[r²SCAN] copper(II) arsenate (P-1): largest sphere-integrated spin magnetic moment = 0.69 Bohr magnetons
[r²SCAN] Au5BiMn (P4/mmm): largest sphere-integrated spin magnetic moment = 4.37 Bohr magnetons
[r²SCAN] AgF8Sr2 (Immm): largest sphere-integrated spin magnetic moment = 0.46 Bohr magnetons
[r2SCAN+U] LiMo2O6Ta (R3): largest sphere-integrated spin magnetic moment = 1.75 Bohr magnetons
[r²SCAN] Co2VZn (P4/mmm): largest sphere-integrated spin magnetic moment = 1.30 Bohr magnetons
[r2SCAN+U+rVV10] MnFe2I8 (C2/m): largest sphere-integrated spin magnetic moment = 4.58 Bohr magnetons
[r2SCAN+rVV10] Ni2WSe4 (I-42m): largest sphere-integrated spin magnetic moment = 0.66 Bohr magnetons, total energy of the lowest non-AM ordering minus that of the lowest AM ordering = -68 meV per magnetic atom
[r2SCAN+U] MnF4 (I41/a): largest sphere-integrated spin magnetic moment = 2.36 Bohr magnetons, total energy of the lowest non-AM ordering minus that of the lowest AM ordering = -2.5 meV per magnetic atom
[r²SCAN] La2ScY9 (P4/mmm): largest sphere-integrated spin magnetic moment = 0.87 Bohr magnetons
[r2SCAN+U+rVV10] TiOBr (Pmmn): largest sphere-integrated spin magnetic moment = 0.68 Bohr magnetons
[r2SCAN+rVV10] HfMnSe5Sr2 (Cmc21): largest sphere-integrated spin magnetic moment = 4.12 Bohr magnetons, total energy of the lowest non-AM ordering minus that of the lowest AM ordering = -44 meV per magnetic atom
[r2SCAN+U] AgCuO4V (Pnma): largest sphere-integrated spin magnetic moment = 0.70 Bohr magnetons, average spin splitting within 1 eV below the valence band maximum = 0.015 eV, avg. spin splitting (CBM to CBM + 1 eV) = 0.026 eV, total energy of the lowest non-AM ordering minus that of the lowest AM ordering = -0.4 meV per magnetic atom; vs observed: ordered moment 0.13 μB (for Cu, 0.13 K, neutron powder diffraction)
[r2SCAN+U] BCaO5W (C2/c): largest sphere-integrated spin magnetic moment = 0.43 Bohr magnetons, total energy of the lowest non-AM ordering minus that of the lowest AM ordering = -14 meV per magnetic atom
[r2SCAN+U] ScSnMoO6 (P42nm): largest sphere-integrated spin magnetic moment = 0.55 Bohr magnetons, average spin splitting within 1 eV below the valence band maximum = 0.015 eV, avg. spin splitting (CBM to CBM + 1 eV) = 0.056 eV, total energy of the lowest non-AM ordering minus that of the lowest AM ordering = 0.2 meV per magnetic atom
[r²SCAN] VMoPt14 (P4/mmm): largest sphere-integrated spin magnetic moment = 1.41 Bohr magnetons
[r²SCAN] NiPV (P-62m): largest sphere-integrated spin magnetic moment = 1.31 Bohr magnetons
[r²SCAN] V12WAl3 (Pmmm): largest sphere-integrated spin magnetic moment = 0.44 Bohr magnetons
[r2SCAN+U] BaMnO6Te (P312): largest sphere-integrated spin magnetic moment = 2.63 Bohr magnetons
[r2SCAN+U] Cr5O8Rb (C2/m): largest sphere-integrated spin magnetic moment = 2.43 Bohr magnetons
[r²SCAN] AsCr2P (Pmmn): largest sphere-integrated spin magnetic moment = 2.64 Bohr magnetons, total energy of the lowest non-AM ordering minus that of the lowest AM ordering = -28 meV per magnetic atom
[r2SCAN+U+rVV10] Mg3MnCl8 (R-3m): largest sphere-integrated spin magnetic moment = 4.49 Bohr magnetons
[r2SCAN+U] Co3O8U2 (Pnnm): largest sphere-integrated spin magnetic moment = 2.56 Bohr magnetons, total energy of the lowest non-AM ordering minus that of the lowest AM ordering = -0.5 meV per magnetic atom
[r2SCAN+rVV10] Ag3Cl8Ru (R-3m): largest sphere-integrated spin magnetic moment = 1.22 Bohr magnetons
[r²SCAN] Y11Co4Al9 (Cmmm): largest sphere-integrated spin magnetic moment = 1.09 Bohr magnetons, total energy of the lowest non-AM ordering minus that of the lowest AM ordering = -11 meV per magnetic atom